Calculated properties

- Sr₂CaBr₆ [C2/m, No. 12]: PET-OMAD-S+D3(BJ) (machine-learned potential) volume 31.4 Å³ per atom
- ordered Hf₀.₅Zr₀.₅W₂ [F4̄3m, No. 216]: GGA-PBEsol volume 18.0 Å³ per atom
- ZrTi₂Pt₃Si₃ [P3m1, No. 156], biaxially strained by +2% in the (0001) plane: GGA-PBEsol volume 17.7 Å³ per atom
- Zr₃O [P6₃22, No. 182], biaxially strained by +1% in the (0001) plane: SevenNet-l3i5 (machine-learned potential) volume 18.4 Å³ per atom; vs experiment: unstrained Zr3O (R-3c): volume 17.83 Å³/atom (diffraction)
- ordered MgGeP₁.₅As₀.₅ [C2, No. 5]: SCAN0 volume 22.2 Å³ per atom
- HgSnBi₂ [P4/mmm, No. 123]: GGA-PBEsol volume 27.5 Å³ per atom
- InWN₃ [Pmc2₁, No. 26], biaxially strained by +2% in the (001) plane: PET-OMAD-S (machine-learned potential) volume 12.7 Å³ per atom
- Pt2Si [I4/mmm], -1% uniaxial strain along [110]: PET-OMat-S (machine-learned potential) volume 15.7 Å³ per atom; vs experiment: unstrained Pt2Si (I4/mmm): volume 15.49 Å³/atom (diffraction)